compound  symmetry  system  theory  remark  volume [Å^3/atom]  experiment
SiS2  Pna21  -  GGA-PBEsol  -  21  SiS2 (I-42d): volume = 21.34 Å³/atom (diffraction)
Br1 F2 I1 O2 Pb4  Cmm2  -  GGA-PBEsol  -  22  -
Nb1 Pd3 V2  P4/mmm  -  SCAN  -  14  -
Al2 Cd3 La1  P6/mmm  -  DFT-LDA  -  21  -
Al1 Ga2 Pt2  P-3m1  -  DFT-LDA  -  16  -
Hg1 Pd2 Pt2  Immm  -  r2SCAN+D3(BJ)  -  16  -
N2 O2 Pt1  R-3m  -  DFT-LDA  doubtful: it relaxed to a cell whose proportions differ from the given one's by over 8%  12  -
Ag1 B1 S1 Se1  I212121  -  r²SCAN  -  18  -
stannite-type Cu2CdSnTe4  -  -  GGA-PBEsol  -  29  -
As2 Hg3 In3 P1 Se3  Cm  +3% biaxial strain parallel to (010)  r2SCAN+D3(BJ)-ATM  -  29  -
orthorhombic tridymite (SiO2)  C2221  under uniaxial strain of +0.8% in the [100] direction  GGA-PBEsol  -  15  unstrained SiO2 (C2221): volume = 15.08 Å³/atom (diffraction)
In1 O4 V1  Pnc2  -  PET-OMat-S (machine-learned potential)  -  12  In1 O4 V1 (Cmcm): volume = 13.53 Å³/atom (diffraction)